First-principles data

| crystal | symmetry | case | functional | remark | result | experiment |
|---|---|---|---|---|---|---|
| Zr4CBi4 | I4/mmm | - | SCAN | doubtful: it includes the strain energy of another functional's geometry | heat of formation 0.17 eV per atom | - |
| ordered MoS0.5Se1.5 | P-3m1 | - | PBE+D3(BJ) | - | lattice constant a 3.244 Å; lattice parameter c 25.15 Å; ρ 6.679 g/cc; average nearest-neighbor distance ⟨d_NN⟩ 2.486 Å | - |
| chalcopyrite LiGaTe2 | I-42d | - | PBE+D3 | - | atomic volume 30.0 Å³/atom | - |
| HfTi2N3 | P-3m1 | - | LDA (VWN) | - | calculated energy gap 0.00 eV | - |
| ZrO2 | Pca21 | - | r²SCAN | - | atomic volume 11.4 Å³/atom | volume = 11.28 Å³/atom (diffraction) |
| FeSi-type OsSi | - | - | GGA-PBE | without LO-TO splitting | top zone-centre optical mode 469 cm⁻¹ | - |
| RuTl2 | I41/amd | - | r2SCAN+D3(BJ)-ATM+SOC | - | average DOS within approximately ±0.2 eV of the Fermi level 0.574 states/eV per atom | - |
| rock-salt AgCl | Fm-3m | +1.6% biaxial strain in the (111) plane | r²SCAN | - | calculated energy gap 1.40 eV | unstrained AgCl (rock-salt, Fm-3m): band gap = 3.2 eV (300 K, indirect) |